| Compound | Symmetry | System | Method | Remark | Result | measured |
|---|---|---|---|---|---|---|
| Y-Ni-Rh compound YNiRh₄ | Cmmm | - | GGA-PBE | - | formation energy -0.32 eV per atom | - |
| NbV₂Si₆ (niobium vanadium silicide) | C222 | (001) surface, film thickness 12.9 Å | GGA-PBE | - | workfunction 4.22 eV | - |
| In₅P₂As₃ | R3m | - | GGA-PBE | - | V/N 28.3 Å^3/atom | - |
| AgCu8N3 | Cmmm | - | r2SCAN+SOC | - | theoretical highest occupied to lowest unoccupied eigenvalue gap 0.150 eV | - |
| Li₄SSe(112̄0) | R3̄m | film thickness 8.3 Å | HSE | - | CBM depth below vacuum 1.75 eV | - |
| ScGe (scandium monogermanide) | Cmcm | (010) surface, film thickness 15.2 Å | GGA-PBE | - | density of states N(E) averaged over approximately E_F ± 0.2 eV 0.550 states/eV per atom | - |
| O3-type NaCrS2 | R-3m | (11-20) surface, 5.3 Å film | GGA-PBE | - | net spin moment 0.57 μB per atom | - |
| GaAlNAs | P3m1 | (11-20) surface, 5.4 Å film | r²SCAN | - | CBM depth below vacuum 4.48 eV | - |
| Ga₄AsSb₃ | R3m | neutral missing arsenic atom, 32-atom cell, μ_i = μ_i(pure element) | PET-OMat-S (machine-learned potential) | - | defect formation enthalpy ΔH_f 2.50 eV | - |
| CaCd₂P₂ (calcium cadmium phosphide) | P3̄m1 | - | LAK | doubtful: it includes the strain energy of another functional's geometry | formation energy -0.69 eV per atom | - |
| Mg₂Cd₄SSe₅ | P3m1 | - | GGA-PBEsol | - | reciprocal of the direction-averaged inverse hole effective mass 0.318 m0 | - |
| In4Ga2Se5S | Cm | sheet, 2 layers | PBE+D3(BJ) | doubtful | CBM depth below vacuum 4.49 eV | - |
| gamma-gallium(II) selenide | R3m | germanium on the gallium site (site 2 of 2), 1 out of 14 | PBE+D3(BJ) | - | substitutional energy 1.61 eV | - |
| alpha-gadolinium metal(0001) | - | film thickness 8.5 Å | RPBE | - | net spin moment 8.15 μB per atom | - |
| In2SeS | P-3m1 | sheet, 2 layers | HSE06@PBE | - | theoretical lowest direct band-gap energy E_dir 1.901 eV | - |
| argutite (germania) | - | neutral missing germanium atom, 24-atom supercell | GGA-PBEsol | doubtful: the moment doesn't fit the electron count, so bands are partly filled on this k-mesh | net spin magnetic moment per cell 3.664 Bohr magnetons; largest on-site spin moment 0.501 Bohr magnetons | - |
| zinc blende gallium(III) phosphide | F4̄3m | - | GGA-PBE | - | V/N 20.9 Å^3/atom | volume 20.24 Å³/atom (diffraction) |
| In₃P₂As(112̄0) | P3m1 | film thickness 4.2 Å | GGA-PBEsol | - | ionisation energy 5.29 eV | - |
| MnP-type platinum silicide(010) | - | film thickness 5.5 Å | r2SCAN+rVV10 | - | density of states N(E) averaged over approximately E_F ± 0.2 eV 0.368 states/eV per atom | - |
| Pb₂MgSeTe₂ | I4mm | - | r²SCAN | - | V/N 30.4 Å^3/atom | - |
| Ga2PAs | P3m1 | (11-20) surface, 3.9 Å film | GGA-PBEsol | - | CBM depth below vacuum 3.84 eV | - |
| MgReN₂ (magnesium rhenium nitride) | P6₃/mmc | (112̄0) surface, film thickness 4.3 Å | MACE-MPA-0 (machine-learned potential) | - | surface energy 1.27 J m-2 | - |
| Bi2Te3 | R-3m | sheet, 1 layer | PBE+D4 | - | CBM depth below vacuum 3.59 eV | Bi2Te3 (R-3m): electron affinity 5.2 eV |
| α-gallium(III) oxide | R3̄c | neutral missing oxygen atom, Ga-rich environment, 40 atoms per supercell | LDA | - | defect formation enthalpy ΔH_f 1.65 eV | - |
| SnPb2Se2Te | Immm | (100) surface, 8.7 Å film | GGA-PBEsol | - | ionisation energy 4.18 eV | - |
| InAlP₂ (indium aluminum phosphide) | P4̄m2 | neutral interstitial phosphorus, 32-atom supercell | r2SCAN+rVV10 | doubtful | net spin magnetic moment per cell 0.000 Bohr magnetons; largest on-site spin moment 0.000 Bohr magnetons | - |
| Ag4TiS4 | I-42m | (100) surface, 5.9 Å film | GGA-PBE | - | ionisation energy 5.88 eV | - |
| InBNSb(112̄0) | P3m1 | film thickness 5.4 Å | r²SCAN | - | density of states N(E) averaged over approximately E_F ± 0.2 eV 0.171 states/eV per atom | - |
| Al2B4N3P3 | Cm | - | GGA-PBEsol | - | lattice parameter along the a axis 14.23 Å; unit cell dimension b 2.874 Å; cell parameter along the c axis 8.826 Å; D_calc 2.491 g cm⁻³; mean nearest-neighbour (NN) spacing 1.642 Å; angle β between the conventional lattice vectors a and c 120.9 degrees | - |
| BN | P-6m2 | sheet, 4 layers | HSE06@PBE | - | theoretical lowest direct band-gap energy E_dir 5.837 eV | BN (hexagonal (layered), P63/mmc): smallest direct gap 6.42 eV (film, 300 K, photocurrent excitation spectroscopy) |
| PbSnSSe(112̄0) | R3m | film thickness 8.5 Å | LDA | - | theoretical lowest direct band-gap energy E_dir 0.885 eV | - |
| NiCu2 | Immm | neutral Ni vacancy, 27-atom cell, Cu-rich | GGA-PBEsol | - | defect formation enthalpy ΔH_f 1.23 eV | - |